First-principles data

According to SevenNet-0 (machine-learned potential), ScWF6 (Fm-3m, no. 225) has a bulk modulus of 74 GPa.

According to WC, Mg3Pd3In (R-3m, no. 166) has a density of states within about 0.2 eV of the Fermi level of 0.372 states/eV per atom.

According to HSE06, Cs2CdCl3I (I4mm, no. 107) (on the lattice of Cs2PbCl3I) has a theoretical band gap of 3.92 eV.

At the PBEsol level, BaMg3S4 (P63/mmc, no. 194) (on the lattice of BaMg3Se4) shows a theoretical band gap of 1.92 eV.

At the PBEsol level, VB2 (vanadium diboride) (R-3m, no. 166) (+0.8% uniaxial strain along [0001]) shows a density of states within about 0.2 eV of the Fermi level of 0.195 states/eV per atom, an energy relative to the unstrained cell of 1.004 meV/atom and a uniaxial stress, positive in tension of 4.670 GPa.

At the r²SCAN+D3(BJ) level, BiSc3Se6 (Pm, no. 6) shows a density of 5.374 g/cm³, a mean distance to the nearest neighbour of 2.679 Å, a lattice constant a of 6.833 Å, a lattice constant b of 3.904 Å, a lattice constant c of 9.760 Å and a β of the conventional cell of 103.9 °.

According to SevenNet-l3i5 (machine-learned potential), SnO2 (tin dioxide) (Pbca, no. 61) (+1% biaxial strain in the (001) plane) has a volume of 11.6 Å³/atom. In the lab, unstrained SnO2 (P42/mnm) shows a volume of 11.92 Å³/atom (diffraction).

At the r²SCAN level, HfMoNiSi2 (I-4m2, no. 119) (on the lattice of HfCoNiSi2) shows a lowest optical phonon at the zone centre (negative if imaginary) of 130.9 cm⁻¹.

At the r²SCAN level, NaRbK2OI2 (I4mm, no. 107) shows a volume of 34.3 Å³/atom.

According to r²SCAN, Ge2Sn (Imm2, no. 44) has a density of states within about 0.2 eV of the Fermi level of 0.018 states/eV per atom.

At the HSE06 level, Sn4S3SeTe4 (P3m1, no. 156) shows a theoretical band gap of 0.00 eV.

According to LAK, HfV2O (Cmmm, no. 65) has a volume of 13.7 Å³/atom.

According to PBEsol, In3P2Sb (Cm, no. 8) has a shear modulus (Hill average) of 26.31 GPa, a Young's modulus (Hill average) of 68.20 GPa, a highest zone-centre vibration of the computed cell of 317.0 cm⁻¹, a Poisson's ratio (Hill average) of 0.296, a Vickers hardness (empirical estimate) of 3.974 GPa and a longitudinal speed of sound in a polycrystal of 4.189 km/s.

According to PET-MAD-S 1.6 (machine-learned potential), Fr2Cs6Te3Se (Fmm2, no. 42) has a volume of 57.3 Å³/atom.

At the LDA level, CuAu-type copper indium sulfide (+1% biaxial strain in the (001) plane) shows an energy relative to the unstrained cell of 1.071 meV/atom and a mean in-plane stress, positive in tension of 0.825 GPa.

At the HSE06 level, wurtzite aluminum nitride (-1.5% biaxial strain in the (11-20) plane) shows a theoretical smallest direct gap of 5.734 eV. When unstrained AlN (2H, P63mc) is measured, the band gap is 6.05 eV (direct).

At the PBEsol level, Al4ZnGa (P4/mmm, no. 123) shows a resistivity at 300 K of 4.4 μΩ cm.

According to r²SCAN+D3(BJ), BeCu2GeTe2Se2 (C2, no. 5) has a formation energy of -0.28 eV/atom.

At the PBEsol level, K2AuBr2Cl2 (Cmmm) (-1.5% biaxial strain in the (001) plane) shows a density of states within about 0.2 eV of the Fermi level of 0.395 states/eV per atom, an energy relative to the unstrained cell of 1.288 meV/atom and a mean in-plane stress, positive in tension of -0.518 GPa.

According to HSE06+BSE, MnSiO3 (manganese metasilicate) (R-3, no. 148) (+0.8% biaxial strain in the (0001) plane) has a binding energy of the lowest direct exciton of 1.139 eV, an energy of the lowest bright exciton of 4.087 eV and a refractive index at 589 nm with excitons of 1.880. Experiment gives unstrained MnSiO3 (rhodonite, P-1) a refractive index of 1.733 (at 589 nm).

According to LDA, ordered CdS0.5Se0.5 (I41/amd, no. 141) has a density of states within about 0.2 eV of the Fermi level of 0.262 states/eV per atom.

According to MACE-MPA-0 (machine-learned potential), Ba2MgCu (R3m) has a formation energy of -0.01 eV/atom.

According to PBEsol, AuPd (Pmma, no. 51) (on the lattice of AuAg) has a density of states within about 0.4 eV of the Fermi level of 0.945 states/eV per atom, a Drude plasma energy (mean over directions) of 5.399 eV and a resistivity times mean free path, ρλ (mean over directions) of 10.49 10⁻¹⁶ Ω m².

According to PBEsol, Ga3AlP2Sb2 (Cmm2, no. 35) has a transverse speed of sound in a polycrystal of 2.857 km/s and an elastic Debye temperature of 326.9 K.

According to HSE06, MnP-type platinum monogermanide has a formation energy of -0.60 eV/atom. In experiments on it, the formation enthalpy is -0.47 eV per atom (by direct synthesis calorimetry).

At the HSE06 level, double perovskite tricalcium tungstate (+2.25% shear strain between [100] and [010]) shows a theoretical smallest direct gap of 4.903 eV.

According to r²SCAN, BeCdGe2As4 (I-4, no. 82) (+1% uniaxial strain along [001]) has a volume of 22.5 Å³/atom.

At the PBEsol+D3(BJ) level, AgAlSe2 (silver aluminum selenide) (P3m1, no. 156) (+1.5% uniaxial strain along [1-100], other dimensions held) shows an energy relative to the unstrained cell of 1.548 meV/atom and a uniaxial stress, positive in tension of 1.674 GPa.

According to HSE12s, CuHf3N4 (Pm-3m) has a bulk modulus of 270 GPa.

At the HSE06 level, AlIn3P2AsSb (P1, no. 1) (+2% uniaxial strain along [010], other dimensions held) shows a lowest optical phonon at the zone centre (negative if imaginary) of 63.56 cm⁻¹.

According to HSE06, ordered Cs1.5Li1.5Sb (R-3m, no. 166) has a lowest optical phonon at the zone centre (negative if imaginary) of 30.11 cm⁻¹.

According to r²SCAN, Mg3AuAg2 (P4/mmm, no. 123) has a resistivity from phonons at 300 K (in the basal plane) of 4.976 μΩ cm, a resistivity from phonons at 300 K (along c) of 5.470 μΩ cm, an electron-phonon coupling constant λ of 0.276 and an electrons' mean free path at 300 K of 20.48 nm.